Calculated properties

Sr4PbS5 (I4/m), (110) surface, 13.3 Å film | BLYP (remark: doubtful: it includes the strain energy of another functional's geometry) | γ_surf: 0.57 J/m2
scandium tribromide (R-3, rhombohedral), nanosheet, 1 layer | HSE06+D3 | ionisation energy: 8.12 eV
Mg2AgInS4 (Cm), (010) surface, 4.1 Å film | DFT-HSE06 | computed Eg (direct): 3.153 eV
Mg6Y2Zr (P6/mmm) | PET-OMat-S (machine-learned potential) | mean atomic volume: 24.8 A^3/atom
La2Zn2In (P4/mbm, tetragonal) | PET-OMAD-S (machine-learned potential) | mean atomic volume: 24.1 A^3/atom
ScSe2 (C2/m), (001) surface, 20.9 Å film | r2SCAN+rVV10 | γ_surf: 0.54 J/m2
cobalt(II) telluride (P4/nmm, tetragonal), Br on the Te site, 1 in 16 | r2SCAN+rVV10+SOC (remark: doubtful: it includes the strain energy of another functional's geometry) | substitution energy: 0.36 eV
K2MgC2O6 (R-3m, rhombohedral), neutral C vacancy, 33-atom cell | DFT-PBEsol (remark: doubtful) | total magnetic moment per cell: 4 μB | largest atomic spin magnetic moment: 1.302 μB
MgPb4S2Se3 (R3m), (11-20) surface, 4.2 Å film | DFT-r2SCAN (remark: doubtful: the cells may differ in a second way, such as a distortion that only some of them made, so their differences needn't come from the stated change) | ionisation energy: 5.22 eV
ZnCu (Fd-3m, cubic) | DFT-PBEsol | mean atomic volume: 12.3 A^3/atom [experiment: ZnCu (Pm-3m): volume = 12.77 Å³/atom (diffraction)]
(010)-oriented MgCd3S2Te2 surface (Cm, monoclinic), 10.9 Å film | DFT-r2SCAN | γ_surf: 0.35 J/m2
Mg2IrAl3 (P6_3/mmc, hexagonal), neutral Ir-on-Al antisite defect, 36-atom cell, from the pure elements | DFT-PBEsol | defect formation enthalpy ΔHf: -0.82 eV